First-principles data

SrCa2CrF8 [Pmmm] | HSE | theoretical bandgap energy: 4.0 eV
Sc3SeI4Cl3 [P3m1] | HSE | theoretical bandgap energy: 2.7 eV
K3NbTe4 [I-43m] | HSE | theoretical bandgap energy: 1.6 eV
Cu4RuSc [F-43m] | r²SCAN | theoretical bandgap energy: 0.0 eV
NpLi6O6 [R-3m] | r²SCAN | theoretical bandgap energy: 2.3 eV
C8H14N2O9 [P21] | HSE | theoretical bandgap energy: 6.1 eV
CuPt6Co [P4/mmm] | HSE | theoretical bandgap energy: 0.0 eV
PuRbGeSe4 [P-1] | r2SCAN+rVV10 | theoretical bandgap energy: 0.8 eV
GaInMo4C2 [P-6m2] | r²SCAN | theoretical bandgap energy: 0.0 eV
VHf2Se6 [C2/m] | r2SCAN+rVV10 | theoretical bandgap energy: 0.0 eV
NbMoB2 [Pmc21] | r²SCAN | theoretical bandgap energy: 0.0 eV
GaRaAtO6 [P312] | r²SCAN | theoretical bandgap energy: 1.5 eV
BiInS3 [Pnma] | HSE | theoretical bandgap energy: 2.2 eV [lab value: BiInS3 (Pnma): band gap = 1.3 eV (film, 500 nm, optical absorption)]
Zn2Ir [I4/mmm] | r²SCAN | theoretical bandgap energy: 0.0 eV [lab value: Zn2Ir (phase not stated): band gap = 0 eV (a metal, no gap)]
GdNaFr2Br6 [Fm-3m] | HSE | theoretical bandgap energy: 5.3 eV
InAu2Sb [P-6m2] | r²SCAN | theoretical bandgap energy: 0.0 eV
MgBaSi2 [Pnma] | r²SCAN | theoretical bandgap energy: 0.0 eV
InRh4La2Ge3 [P-4m2] | r²SCAN | theoretical bandgap energy: 0.0 eV
Ga2InMgBa [I-4m2] | r²SCAN | theoretical bandgap energy: 0.0 eV
Ti6Co7Al16 [Fm-3m] | r²SCAN | theoretical bandgap energy: 0.0 eV
BaBeAsH [P4/nmm] | r²SCAN | theoretical bandgap energy: 1.2 eV
K5CsO [C2/c] | HSE | theoretical bandgap energy: 0.0 eV
TaBiBa2S6 [C2/m] | HSE | theoretical bandgap energy: 1.5 eV
CdMgNa2Cl6 [R3] | HSE | theoretical bandgap energy: 5.2 eV